When MgB$_2$Te$_4$ (space group I4/m) is calculated with B3LYP, the mean atomic volume is 28.9 Å^3/atom.
We ran LDA on Cr$_2$B (space group I4/mcm) and found that its mean atomic volume is 8.9 Å^3/atom. When it is measured, the volume is 9.67 Å³/atom (diffraction).
We ran r2SCAN on Hf$_2$Ni$_4$ZnGa (space group P$\bar{3}$m1) and found that its mean atomic volume is 14.0 Å^3/atom.
When Co$_2$TaSi$_2$ (space group I4/mmm) is calculated with r2SCAN, the mean atomic volume is 12.5 Å^3/atom.
When Li$_2$PtH$_6$ (space group Fm$\bar{3}$m) (uniaxially strained by -2% along [110]) is calculated with LDA, the mean atomic volume is 7.6 Å^3/atom.
When YPdAl$_5$ (space group P4/mmm) is calculated with PET-OMat-S (machine-learned potential), the mean atomic volume is 18.5 Å^3/atom.
When W$_4$NiRhAl$_6$ (space group P$\bar{3}$m1) is calculated with PET-OMat-S (machine-learned potential), the mean atomic volume is 14.3 Å^3/atom.
We ran PBEsol on MgCuSTe (space group P4/mmm) (at 3 GPa) and found that its mean atomic volume is 18.6 Å^3/atom.